First-principles data

## NiMnSSe [R3m]
PBE+rVV10L results
density of states within about 0.4 eV of the Fermi energy: 0.593 states/eV per atom
largest local magnetic moment (spin contribution): 3.384 μB

## GeO2 [P4_12_12]
PW91 results
calculated band gap: 3.59 eV
measured: GeO2 (amorphous): optical gap = 5.63 eV

## TiNbCN [R3m]
MACE-MPA-0 (machine-learned potential) results
formation energy from the elements: -1.08 eV/atom

## BaPbZr2O6 [Pmm2]
DFT (PBEsol) results
formation energy from the elements: -2.97 eV/atom

## ordered W0.5Mo0.5S1.5Se0.5 [P3m1]
GFN1-xTB (tight binding) results
average volume per atom: 17.7 Å^3/atom

## CuPt-ordered InP0.5As0.5
GFN1-xTB (tight binding) results
frequency of the lowest Γ-point optical mode (negative values denote imaginary frequencies): 28.89 cm⁻¹

## La2ScYO6 [P4/mmm]
DFT-LDA results
CBM effective mass: 0.76 m_0

## YSc2N3 [I4/mmm], biaxially strained by +0.8% in the (001) plane
HSEsol results
calculated band gap: 0.94 eV

## CoZn2O3 [Cmc2_1], FM state
DFT (PBE) results
calculated band gap: 0.00 eV

## Cs2MoNaF6 [Fm-3m], -2.4% biaxial strain in the (111) plane
DFT (PBEsol) results
largest local magnetic moment (spin contribution): 2.500 μB

## rutile SnO2, -3% [001] uniaxial strain
DFT (PBEsol) results
average volume per atom: 12.1 Å^3/atom
measured: unstrained SnO2 (P42/mnm): volume = 11.92 Å³/atom (diffraction)

## W4MoN5 [Amm2], +1% uniaxial strain along [010]
CHGNet 0.3.0 (machine-learned potential) results
strain energy: 0.698 meV atom⁻¹
uniaxial stress (tension positive): 2.219 GPa

## Na4TlVO4 [Pmmn]
PBE+U results
largest local magnetic moment (spin contribution): 1.850 μB

## BaSi [Cmcm], biaxially strained by -1.5% in the (001) plane
DFT (PBEsol) results
remark: doubtful
density of states within about 0.2 eV of the Fermi energy: 0.303 states/eV per atom
average Fermi velocity: 2.804 10⁵ m/s

## Fe4CoPt2Ni [Cm], biaxially strained by -1.5% in the (001) plane
DFT (PBEsol) results
magnetization M: 1.69 Bohr magnetons per atom

## GeSi2O6 [C2]
vdW-DF-C09 results
average volume per atom: 12.1 Å^3/atom

## In2YAlN4 [P3m1]
DFT (PBEsol) results
average volume per atom: 14.8 Å^3/atom

## SnSi3Ge4 [P-43m]
GFN1-xTB (tight binding) results
frequency of the lowest Γ-point optical mode (negative values denote imaginary frequencies): 52.32 cm⁻¹

## ordered Cd0.5Zn0.5S0.75Se0.25 [P3m1]
PET-OMat-S (machine-learned potential) results
Hill shear modulus: 22.21 GPa
Young's modulus (Voigt–Reuss–Hill average): 58.73 GPa
single-crystal elastic constant C11: 80.70 GPa
single-crystal elastic constant C12: 40.46 GPa
single-crystal elastic constant C13: 36.62 GPa
single-crystal elastic constant C33: 109.0 GPa

## MoCr3O8 [Cmmm], at a pressure of 6 GPa
DFT (PBEsol) results
magnetization M: 0.66 Bohr magnetons per atom

## HfSSe [P-3m1], 12% unlike-species pairs, P-3m1 ordering
r2SCAN meta-GGA results
remark: doubtful: it includes the strain energy of another functional's geometry
formation energy from the elements: -1.69 eV/atom

## α-quartz SiO2 [P3_221], biaxially strained by +0.5% in the (0001) plane
DFT (PBE) results
strain energy: 0.186 meV atom⁻¹
mean biaxial stress (tension positive): 0.447 GPa

## W3MoS8 [P-6m2], -0.5% uniaxial strain along [1-100]
DFT-LDA results
calculated band gap: 0.76 eV
measured: Mo0.25W0.75S2 (alloy, P63/mmc): optical gap = 1.9 eV (1 layer, reflectance contrast at room temperature)

## PbZnO2 [P21/m]
rVV10 results
mass density: 7.344 g/cm3
mean nearest-neighbor separation: 2.055 Å
a-axis length: 5.340 Å
unit-cell parameter b: 3.677 Å
cell parameter along the c axis: 7.095 Å
angle between the a and c axes of the conventional cell: 98.57 deg